scandium(III) telluride, two-dimensional (2D) nanosheet by HSE06 => computed minimum vertical band gap 1.908 eV
Li<sub>4</sub>AgBr<sub>5</sub> in I4/mmm by B3LYP => computed minimum vertical band gap 4.963 eV
K<sub>4</sub>ZnP<sub>2</sub> in R-3m, +0.5% biaxial strain in the (0001) plane by PBE => computed minimum vertical band gap 1.073 eV
LuYO3 in P3m1 by PW91 => computed minimum vertical band gap 4.149 eV
Sr<sub>2</sub>ZrTiO<sub>6</sub> in Pmm2, at 4 GPa by PBEsol => computed minimum vertical band gap 2.748 eV
AlBN2 in P3m1, -3% biaxial strain in the (0001) plane by LDA => computed minimum vertical band gap 4.069 eV
AlGa3N4 in P3m1 by AM05 => computed minimum vertical band gap 2.345 eV [experiment: AlGa3N4 (alloy, P63mc): band gap 3.95 eV (film, 106 nm, 300 K, spectroscopic ellipsometry)]
ordered Ta<sub>1.5</sub>Nb<sub>0.5</sub>O<sub>5</sub> in Amm2, +1% uniaxial strain along [100] by HSE06 => computed minimum vertical band gap 4.195 eV
cuprous oxide in Pn-3m by PBE+D3(BJ) => computed minimum vertical band gap 0.490 eV [experiment: band gap 2.0 eV (0 K)]
HfSSe in P3m1 by r2SCAN+SOC => computed minimum vertical band gap 1.697 eV
Hf<sub>2</sub>ZrSi<sub>3</sub>N<sub>8</sub> in P1 by GLLB-SC => computed minimum vertical band gap 4.801 eV
ordered Hf<sub>0.5</sub>Zr<sub>0.5</sub>O<sub>2</sub> in P-4m2, +2% uniaxial strain along [110] by HSE06@PBE => computed minimum vertical band gap 6.213 eV
B1 lead telluride by PBE0 => computed minimum vertical band gap 1.601 eV [experiment: smallest direct gap 0.32 eV (rocksalt, 300 K, direct)]
niobium dioxide in I4<sub>1</sub>/a, +0.75% biaxial strain in the (001) plane by PBEsol (remark: doubtful: the gap is so narrow that the bands may be crossed or inverted) => computed minimum vertical band gap 0.441 eV
Sr<sub>2</sub>SnTiO<sub>6</sub> in I4/m, -1.5% biaxial strain in the (100) plane, other dimensions held by PBEsol => computed minimum vertical band gap 3.266 eV
Si<sub>3</sub>C<sub>5</sub> in P-43m by GW (G0W0 from PBE) => computed minimum vertical band gap 2.177 eV
NaBaCeAsO6 in F-43m, -4.5% biaxial strain in the (001) plane by HSE06 => computed minimum vertical band gap 4.146 eV
Sn<sub>2</sub>CSi<sub>5</sub> in Cmm2, -2.25% uniaxial strain along [010] by PBE0 (remark: doubtful: the k-points may have missed a band edge, or a crossing of bands) => computed minimum vertical band gap 0.385 eV
Li<sub>2</sub>SnMoO<sub>6</sub> in R-3, -4.5% biaxial strain in the (0001) plane by HSE06 => computed minimum vertical band gap 4.148 eV
barium titanate in Amm2, -2.4% biaxial strain in the (001) plane by PBEsol => computed minimum vertical band gap 2.190 eV [experiment: unstrained BaTiO3 (tetragonal, P4mm): smallest direct gap 3.05 eV (single crystal, 298 K, from k^2 extrapolation, optical absorption edge)]
BiScSeTe<sub>2</sub>, two-dimensional (2D) nanosheet by revPBE => computed minimum vertical band gap 1.102 eV
Al<sub>3</sub>PAs<sub>2</sub> in Cmc2<sub>1</sub>, -1.5% uniaxial strain along [010] by PBEsol => computed minimum vertical band gap 1.917 eV
Mg<sub>2</sub>CaHgO<sub>4</sub> in R3m by HSE06+D3(BJ) => computed minimum vertical band gap 2.592 eV
ordered Ga<sub>0.5</sub>Al<sub>0.5</sub>N in P3m1, -2.4% biaxial strain in the (11-20) plane by PBE0@PBE => computed minimum vertical band gap 4.756 eV